DFT results

When InGaS₃ [Cmc2₁] is calculated with MACE-MPA-0+D3(BJ) (machine-learned potential), the enthalpy of formation is -0.7 eV/atom.
We ran DFT-LDA on B11 AuTi and found that its atomic volume is 16 Å³ per atom. In the lab, AuTi (Pm-3m) shows a volume of 17.23 Å³/atom (diffraction).
We ran GGA-PBEsol on InAl6P4Sb3 [Cm] (remark: doubtful: the gap is so narrow that the bands may be inverted) and found that its electron effective mass is 0.34 mₑ.
We ran OFR2 on VO₂ [Pnnm] (on the lattice of MnO2) and found that its total magnetic moment per atom is 0.3 μB per atom.
When AgCuZnSiTeSe3 [P1] is calculated with HSE, the atomic volume is 24 Å³ per atom.
When ZrMn2Co2Cu [Imm2] is calculated with GGA-PBEsol (remark: not the ground state), the mean density of states in a window of roughly ±0.4 eV centred on E_F is 1.186 states/eV per atom, the degree of spin polarisation around E_F is 7.25 %, the G_H is 76.39 GPa, the Hill-averaged Young's modulus is 201.8 GPa, the frequency of the highest optical mode at Γ in the computed cell is 352.5 cm-1 and the maximum site-projected spin moment is 1.193 μ_B.
When BiNaSSe [R3m] is calculated with PET-MAD-S 1.6 (machine-learned potential), the enthalpy of formation is -0.9 eV/atom.
We ran Stillinger-Weber (force field) on ordered Cd₀.₇₅Hg₀.₂₅S₀.₇₅Se₀.₂₅ [Amm2] and found that its G_H is 34.13 GPa, its Hill-averaged Young's modulus is 86.24 GPa, its Poisson's ratio ν_H in the Hill approximation is 0.263, its longitudinal sound velocity v_l (polycrystalline) is 4.286 km/s, its isotropic aggregate V_S is 2.429 km/s and its Debye temperature derived from elastic moduli is 272.9 K.
When AuFeF₆ [R-3] is calculated with BLYP, the total magnetic moment per atom is 0.4 μB per atom.
When NbHf₃S₈ [P-3m1] is calculated with HSE, the mean density of states in a window of roughly ±0.4 eV centred on E_F is 0.298 states/eV per atom.
When Mg2CdPt3Zn2 [Immm] is calculated with SevenNet-0 (machine-learned potential), the G_H is 25.87 GPa, the Hill-averaged Young's modulus is 72.13 GPa, the Poisson's ratio ν_H in the Hill approximation is 0.394, the longitudinal sound velocity v_l (polycrystalline) is 3.611 km/s, the isotropic aggregate V_S is 1.510 km/s and the Debye temperature derived from elastic moduli is 201.6 K.
When PdCs₂S₂ [Immm] is calculated with PET-OMAD-S (machine-learned potential), the enthalpy of formation is -1.0 eV/atom.
We ran HSE on Y₃C [Immm] and found that its enthalpy of formation is -0.3 eV/atom.
When SnCd₂S₂Se [P3m1] (on the lattice of Pb2SnS2Se) is calculated with GGA-PBEsol (remark: doubtful: a control may not isolate what it is meant to, or may not be quite as described), the lowest q = 0 optical phonon frequency ν_opt (minus sign if imaginary) is -36.55 cm-1.
When A15 AuTa₃ [Pm-3n] (+1% uniaxial strain along [001], other dimensions held) is calculated with EAM (force field) (remark: without LO-TO splitting), the maximum zone-center phonon frequency (no LO-TO splitting) is 196 cm-1.
When ordered Hg₀.₃₇₅Zn₀.₆₂₅S [P3m1] is calculated with PET-OMat-S (machine-learned potential), the atomic volume is 23 Å³ per atom.
We ran GGA-PBEsol on AlTaN [P4/nmm] and found that its single-crystal elastic constant C33 is 130.0 GPa, its single-crystal elastic constant C44 is 21.06 GPa and its Poisson's ratio ν_H in the Hill approximation is 0.316.
We ran rSCAN on MnZr₃O [Pm-3m] (remark: doubtful: it includes the strain energy of another functional's geometry) and found that its enthalpy of formation is -1.2 eV/atom.
We ran GGA-PBEsol on SnAgBa [P-6m2] and found that its lowest q = 0 optical phonon frequency ν_opt (minus sign if imaginary) is 86.29 cm-1.
When Pt6AlGe [I-42m] is calculated with rev-vdW-DF2, the mean density of states in a window of roughly ±0.2 eV centred on E_F is 0.508 states/eV per atom.
We ran r²SCAN on Ag₂CuC₃N₃Se₂S [Cm] and found that its mean shortest distance from S to any other atom is 1.660 Å and its mean shortest distance from Se to any other atom is 1.814 Å.
We ran HSE on c-BN (+1.5% shear strain between [110] and [001]) and found that its lowest q = 0 optical phonon frequency ν_opt (minus sign if imaginary) is 1061 cm-1.
We ran GGA-PBEsol on Al₂NiRu₂Ti [Cmmm] (on the lattice of TiRu2RhAl2) (remark: without LO-TO splitting) and found that its maximum zone-center phonon frequency (no LO-TO splitting) is 338 cm-1.
When RhIn2 [Fm-3m] is calculated with WC, the enthalpy of formation is -0.3 eV/atom.
When PtLaAsO [P4/nmm] is calculated with MACE-MPA-0 (machine-learned potential), the compression modulus is 87 GPa.
We ran GFN1-xTB (tight binding) on Al4PAs2Sb [P-42m] (+1.2% uniaxial strain along [110]) and found that its E_strain is 0.513 meV per atom and its uniaxial stress (tension positive) is 0.630 GPa.
We ran PET-OMAD-S (machine-learned potential) on Li4SrAs2 [R-3m] and found that its G_H is 31.52 GPa, its Hill-averaged Young's modulus is 73.94 GPa, its single-crystal elastic constant C11 is 92.56 GPa, its single-crystal elastic constant C12 is 16.71 GPa, its single-crystal elastic constant C13 is 9.53 GPa and its single-crystal elastic constant C33 is 83.44 GPa.
When Al₂LiLu₃ [P4/mmm] is calculated with HSE, the calculated electronic band gap is 0.0 eV.
We ran HSE on NaCuAsO4 [I-4] (remark: doubtful) and found that its electron effective mass is 7.72 mₑ.
We ran HSE on SnRbCsBrCl₃I₂ [C2] and found that its average distance between Cs and its 12 nearest neighbours is 3.970 Å and its average distance between Rb and its 12 nearest neighbours is 3.969 Å.
We ran r²SCAN on ordered InP₀.₂As₀.₈ [I-4m2] (+1.2% biaxial strain in the (001) plane) (remark: without LO-TO splitting) and found that its maximum zone-center phonon frequency (no LO-TO splitting) is 300 cm-1.
When Hg6S5Se [Pmm2] is calculated with r²SCAN, the enthalpy of formation is -0.2 eV/atom.